First-principles data

compound	symmetry	system	measured	theory	remark	result
ZrTiGe2Si2	C2	-	-	DFT-r2SCAN	-	mean density of states in a window of roughly ±0.4 eV centred on EF 0.329 states/eV per atom
Pd (palladium)	-	-	-	WC	-	mean density of states in a window of roughly ±0.2 eV centred on EF 2.114 states/eV per atom; average vF 2.976 10⁵ m/s
YNbO4 (yttrium niobate)	P2/c, monoclinic	(001) surface, t_film = 8.0 Å	bulk YNbO4 (monoclinic fergusonite, C2/c): band gap 4.55 eV (powder, UV-vis diffuse reflectance)	HSE06@PBE	-	calculated electronic band gap 5.53 eV
Mo6SnS8 Chevrel phase	-	Cl-for-S substitution (Cl_{S}) (3-fold site), 1/16 substitution	-	DFT-PBEsol	doubtful: it includes the strain energy of another functional's geometry	energy of substitution -0.21 eV
alpha-quartz germanium dioxide(0001)	P3221, trigonal	t_film = 11.4 Å	-	PBE+D3(BJ)	-	electron affinity (EA) 5.10 eV
Cu5Zn(10-10)	P-3m1, trigonal	t_film = 6.6 Å	-	BLYP	doubtful	mean density of states in a window of roughly ±0.2 eV centred on EF 0.327 states/eV per atom
BaPd2SbBi	Pmm2, orthorhombic	-	-	DFT-PBE	-	cell length a 4.868 angstrom; unit-cell edge length b 4.878 angstrom; unit-cell edge length c 10.97 angstrom
orthorhombic ZnGeN2	Pna21	(100) surface, 8.3 Å film	-	HSE06@PBE	-	electron affinity (EA) 4.21 eV
TiW2	Cmmm, orthorhombic	neutral W monovacancy (V_{W}) (site 3 of 3), 36-atom supercell, W-rich conditions	-	DFT-PBE	-	formation energy E_f 3.22 eV
MgCdZn2O4(010)	Amm2, orthorhombic	t_film = 7.9 Å	-	DFT-r2SCAN	-	work function φ 5.57 eV
Al3P2As	P3m1	(11-20) surface, 7.8 Å film	-	PBE+D3	doubtful: it includes the strain energy of another functional's geometry	specific surface energy 1.04 J/m²
CuCr2Se4	I41/amd, tetragonal	Fe-for-Cu substitution (Fe_{Cu}), 1/4 substitution	-	DFT-PBEsol	-	energy of substitution 0.80 eV